Simulation summary

compound; space group; system; observed; theory; remark; result
Au4PtSr; No. 187; constrained to the SrPtCu4 lattice; -; LDA; -; D(E) averaged from about 0.2 eV below to about 0.2 eV above EF 0.178 states/eV per atom
Cd3SSe5Zn3; No. 156; -; -; PET-OMat-S (machine-learned potential); -; "C44 16.85 GPa; ν_VRH 0.329; vL (polycrystal) 3.829 km s⁻¹; S-wave velocity of the polycrystalline material 1.933 km s⁻¹; Debye temperature (elastic) 217.5 K"
ordered Ge0.75Si0.25; No. 11; +2% biaxial (001) strain at constant perpendicular cell length; -; r²SCAN; without LO-TO splitting; ω_max(Γ) 448 1/cm
rock-salt TaC; Fm-3m; +1.6% biaxial strain in the (001) plane; -; rVV10; -; calculated band gap Eg 0.00 eV
strontium orthoplumbate; No. 64; -; Sr2PbO4 (orthorhombic Pbam): band gap = 1.75 eV (powder, 300 K, UV-Vis diffuse reflectance); B3PW91; -; calculated band gap Eg 2.95 eV
HfO8Sn3; No. 12; -; -; r²SCAN; -; E_f -2.39 eV atom⁻¹
Mg4LaAl3; P4/mmm; -; -; vdW-DF-C09; -; E_f -0.10 eV atom⁻¹
PdSSr; No. 109; -; -; PET-OMat-S (machine-learned potential); -; mean atomic volume 22.0 Å³ per atom
Au4NiPt5; No. 123; -; -; EAM (force field); doubtful: it relaxed to a cell whose proportions differ from the given one's by over 8%; "C44 59.40 GPa; ν_VRH 0.413; vL (polycrystal) 3.700 km s⁻¹; S-wave velocity of the polycrystalline material 1.421 km s⁻¹; Debye temperature (elastic) 193.4 K"
AuBi2F8; No. 12; -; -; PBEsol; doubtful; Au-site bond length averaged over the 4 nearest neighbours 2.164 angstrom
CrMnV4; No. 123; -; -; HSE06; -; calculated band gap Eg 0.00 eV
rhombohedral elemental phosphorus; -; uniaxial [1-100] strain of +0.5%; unstrained P (black phosphorus (orthorhombic), Cmce): band gap = 0.33 eV (4.4 K, scanning tunneling spectroscopy); N12; -; calculated band gap Eg 0.00 eV